Calculated properties

compound	space group	system	functional	remark	result	measured
Hf$_2$Fe$_2$Ir$_4$Co$_3$NiGa$_4$	Fmm2	-	MACE-MPA-0 (machine-learned potential)	-	E$_{form}$ -0.44 eV per atom	-
Pt$_3$PdNi$_7$	P1	neutral Pt vacancy (VPt) (site 2 of 3), 33-atom cell, chemical potentials of the pure elements	PBEsol	-	ΔE$_f$ 1.82 eV	-
Y$_3$RuAl$_3$Sn$_2$	P$\bar{6}$2m	(10$\bar{1}$0) face, 18.6-Å-thick slab	HSE03	doubtful: it includes the strain energy of another functional's geometry	surface energy 1.16 J/m²	-
pyrite-type palladium diselenide	-	C atom occupying a Se lattice site (CSe), 1 of 16 replaced	HSE06	-	average DOS within approximately ±0.4 eV of the Fermi level 0.422 states/eV per atom	-
HfZr$_2$S$_6$	P$\bar{3}$m1	neutral Zr-on-Hf antisite defect (ZrHf), 36-atom cell, chemical potentials of the pure elements	LDA	doubtful: it includes the strain energy of another functional's geometry	ΔE$_f$ -0.26 eV	-
NaBeSb	P6$_3$/mmc	Ge atom occupying a Sb lattice site (GeSb), 1 of 8 replaced	HSEsol	-	computed max. energy gap near E$_F$ 1.192 eV; computed HOMO-LUMO energy gap ΔE$_{HL}$ 0.000 eV	-
GeBi$_2$Sb$_2$Te$_7$	P$\bar{3}$m1	neutral Te interstitial (Te$_{\mathrm{i}}$), 36 atoms per supercell	r2SCAN+rVV10	-	computed max. energy gap near E$_F$ 0.436 eV; computed HOMO-LUMO energy gap ΔE$_{HL}$ 0.436 eV	-
AgC$_4$N$_3$ (silver(I) tricyanomethanide)	Ima2	-	HSE06	-	computed max. energy gap near E$_F$ 4.699 eV; computed HOMO-LUMO energy gap ΔE$_{HL}$ 4.699 eV	-
Cs2MoOBr5	I4mm	(100) surface, 15.0 Å film	HISS	-	magnetic moment per atom 0.11 μB per atom	-
LiTl$_2$TiCl$_6$	R$\bar{3}$	neutral Ti vacancy (VTi), 40 atoms per supercell	r²SCAN	-	mean outward relaxation of the nearest neighbours around the defect 0.203 angstrom; largest displacement of a host atom 0.541 angstrom	-
CsCNSe	Pnma	(100) face, 12.1-Å-thick slab	PBEsol	-	E$_{vac}$ − E$_{CBM}$ 1.55 eV	-
Pd$_5$Au$_2$Ag	Pbam	Li atom occupying an Ag lattice site (LiAg), 1 of 4 replaced	PBEsol	-	substitutional energy -1.00 eV	-
ordered TaWSe$_{3.5}$Te$_{0.5}$	Pm	-	rVV10	-	average DOS within approximately ±0.4 eV of the Fermi level 0.510 states/eV per atom	-
Ir$_2$InO$_6$	P$\bar{3}$1m	neutral In interstitial (In$_{\mathrm{i}}$), 27 atoms per supercell	HSE06	doubtful	total magnetization of the cell 2 μ_B; highest spin moment of any atom 0.641 μ_B	-
Hf$_2$NbSnS$_8$	P2/m	-	r2SCAN+D3(BJ)	-	mean layer spacing 5.872 angstrom	-
SrRh$_2$Ga$_2$	Cmme	-	r²SCAN	-	average DOS within approximately ±0.4 eV of the Fermi level 0.385 states/eV per atom	-
Ba$_2$LaTaO$_6$	R$\bar{3}$	Au atom occupying a Ta lattice site (AuTa), 1 of 4 replaced	PBEsol	-	substitutional energy 10.23 eV	-
K$_2$S$_3$ (dipotassium trisulfide)	Cmc2$_1$	-	PET-OMAD-S (machine-learned potential)	-	E$_{form}$ -0.84 eV per atom	formation enthalpy = -467.3 kJ/mol (powder, 298.15 K, National Bureau of Standards selected value from evaluated thermochemical measurements)
ordered SrNi$_2$Ge$_{0.5}$Si$_{0.5}$	P$\bar{3}$m1	(10$\bar{1}$0) face, 7.0-Å-thick slab	PET-OMat-S (machine-learned potential)	-	surface energy 1.34 J/m²	-
orthorhombic dibarium silicate	Pnma	In atom occupying a Si lattice site (InSi), 1 of 4 replaced	r2SCAN-L	-	total magnetization of the cell 1 μ_B; highest spin moment of any atom 0.361 μ_B	-
GeSe$_2$ (germanium(IV) selenide)	I$\bar{4}$2d	Bi atom occupying a Se lattice site (BiSe), 1 of 32 replaced	r²SCAN	-	substitutional energy 1.22 eV	-
Nb3Te4	P63/m	-	HISS	-	average DOS within approximately ±0.4 eV of the Fermi level 0.224 states/eV per atom	-
CsAg3F6	P1	Hg substituting for Ag (site 1 of 3), 1 in 9	HSE06	doubtful	computed max. energy gap near E$_F$ 2.075 eV	-
KHO	P2$_1$/c	neutral Cu at an interstitial site (Cu$_{\mathrm{i}}$), 24 atoms per supercell	rev-vdW-DF2+U	-	total magnetization of the cell 0.959 μ_B; highest spin moment of any atom 0.178 μ_B	-
TaRh$_2$Zn	I4/mmm	(100) face, 8.1-Å-thick slab	HSE06	-	average DOS within approximately ±0.2 eV of the Fermi level 0.575 states/eV per atom	-
Cs2PoI6	Fm-3m	(111) surface, 13.5 Å film	r²SCAN	-	E$_{vac}$ − E$_{CBM}$ 4.08 eV	-
Mn2FeGa	Fm-3m	(110) surface, 8.2 Å film	PBEsol	-	surface energy 2.23 J/m²	-
ordered Hf$_{0.5}$Ti$_{0.5}$Ga$_2$Al$_3$	I$\bar{4}$2m	-	PET-OMAD-S (machine-learned potential)	-	highest Γ-point phonon frequency of the simulation cell 339.4 1/cm	-
ordered Cu$_2$ZnSi$_{0.5}$Ge$_{0.5}$S$_2$Te$_2$	Amm2	-	PET-MAD-S 1.6 (machine-learned potential)	-	V/N 22.3 Å³ per atom	-
La$_3$Cu$_2$Zn$_7$	C2/m	(100) face, 13.2-Å-thick slab	HSE12s	-	vacuum work function 3.13 eV	-
MnPd5	Amm2	neutral Pd vacancy (site 3 of 3), 36-atom cell	r²SCAN	-	average DOS within approximately ±0.4 eV of the Fermi level 1.094 states/eV per atom; total magnetization of the cell 0.000 μ_B; highest spin moment of any atom 4.164 μ_B	-
Ti2HgBr4	C2/m	(010) surface, 8.6 Å film	PBEsol	-	ionisation energy 3.70 eV	-